Simulation summary

We ran MEAM (force field) on L12 PdCu3 in Pm-3m and found that its cell volume per atom is 12.0 Å^3/atom. Experimentally, it has a volume of 12.56 Å³/atom (diffraction).
We ran r2SCAN meta-GGA on GeSi3 in P3m1 and found that its cell volume per atom is 20.7 Å^3/atom.
We ran DFT (PBEsol) on CdTi2 in I4/mmm (under biaxial strain of +1.6% in the (001) plane) and found that its cell volume per atom is 17.9 Å^3/atom. In the lab, unstrained CdTi2 (I4/mmm) shows a volume of 18.36 Å³/atom (diffraction).
We ran PBE+D4 on beta-AlLi in Fd-3m (+1.5% uniaxial strain parallel to [111]) and found that its cell volume per atom is 15.7 Å^3/atom.
We ran DFT (PBEsol) on B2 RhSc in Pm-3m and found that its cell volume per atom is 16.2 Å^3/atom. Measurements on it find a volume of 16.45 Å³/atom (diffraction).
We ran MACE-MPA-0 (machine-learned potential) on AlB2-type B2Nb in P6/mmm (+1% uniaxial strain parallel to [0001]) and found that its cell volume per atom is 9.6 Å^3/atom.
We ran DFT-LDA on D022 VAl3 in I4/mmm (at 12 GPa) and found that its cell volume per atom is 13.0 Å^3/atom.
When antiperovskite La3InN in Pm-3m is calculated with rev-vdW-DF2, the cell volume per atom is 27.3 Å^3/atom. When it is measured, the volume is 26.96 Å³/atom (diffraction).
We ran r2SCAN meta-GGA on fcc Ag and found that its cell volume per atom is 17.3 Å^3/atom. Experiment gives it a volume of 16.87 Å³/atom (diffraction).
When Ag3CuI4 in P-43m is calculated with DFT (PBE), the cell volume per atom is 34.4 Å^3/atom.
We ran r2SCAN meta-GGA on rock-salt PbS and found that its cell volume per atom is 26.7 Å^3/atom. As measured, PbS (Fm-3m) has a volume of 25.91 Å³/atom (150 K, diffraction).
We ran WC on HfN2Zr in P-6m2 and found that its cell volume per atom is 11.7 Å^3/atom.
We ran DFT (PBEsol) on Heusler Ni2SnTi (under 6 GPa pressure) and found that its cell volume per atom is 13.3 Å^3/atom. When Ni2SnTi (Fm-3m) at ambient pressure is measured, the volume is 14.11 Å³/atom (diffraction).
We ran DFT-LDA on K2Te in Fm-3m and found that its cell volume per atom is 41.4 Å^3/atom. Experimentally, K2Te (Fm-3m) has a volume of 46.50 Å³/atom (diffraction).
We ran PBE+D4 on antifluorite Rb2S in Fm-3m (+2.25% uniaxial strain parallel to [001]) and found that its cell volume per atom is 39.6 Å^3/atom. Experimentally, unstrained Rb2S (Fm-3m) has a volume of 37.31 Å³/atom (diffraction).
We ran PET-OMat-S (machine-learned potential) on zinc-blende AsGa (+2.4% uniaxial strain parallel to [110]) and found that its cell volume per atom is 24.1 Å^3/atom. Measurements on unstrained AsGa (F-43m) find a volume of 22.59 Å³/atom (diffraction).